Calculated properties

When Na in an interstitial position in zinc-blende gallium mononitride is calculated with a hydrogen-like model (on r2SCAN's band mass) (remark: a hydrogen-like estimate), the defect's donor level, below the conduction-band bottom is 0.03 eV and the defect's deepest level, from the nearer band edge is 0.03 eV. We ran HSE06 on Ba₇In₂Se₆F₈ [C2/m] and found that its calculated least direct gap is 2.17 eV. We ran HSE06 on K2Sn2S3 [I213] and found that its calculated least direct gap is 1.61 eV. We ran r2SCAN+rVV10 on Ag₈In₇HfTe₈Se₈ [C2] (remark: the magnetic order is undecided) and found that its largest atomic moment is 0.18 μB, its magnetisation is 0.00 T, its size of the spin polarisation at Fermi level is 0.00 % and its lead of parallel spins over the best other order is -1 meV per magnetic atom. When Tl₂Ag₂GeTe₄ [Fmm2] is calculated with r2SCAN, the density is 7.25 g/cm³, the energy above competing phases is -5 meV/atom and the cohesive energy is 2.75 eV/atom. When weberite-type Y₃TaO₇ [C222₁] is calculated with r2SCAN+rVV10, the volume is 13.2 Å³ per atom. As measured, it has a volume of 13.17 Å³/atom (diffraction). We ran r2SCAN+rVV10 on Gd₃Pd₄Si₄ [Immm] and found that its energy of the cheapest swap of two unlike atoms is 0.71 eV. When the (100) surface of TmNiSn [Pnma] (no spin) is calculated with r2SCAN+rVV10, the work function is 2.85 eV. We ran r2SCAN on La6Ir2Pt [P-31m] and found that its magnetic moment is 0.00 μB per atom. When Pr2CuGa3 [P3m1] is calculated with PBEsol, the density is 7.20 g/cm³, the energy above competing phases is 22 meV/atom and the states at Fermi level is 0.46 per eV per atom. When Bi₂Si₃O₉ [P6₃/m] is calculated with DD-RSH-CAM with spin-orbit coupling, the calculated band gap is 6.38 eV. We ran r2SCAN on LiSc₁₆Co₂₄Ir₇ [C2/m] and found that its volume is 14.4 Å³ per atom.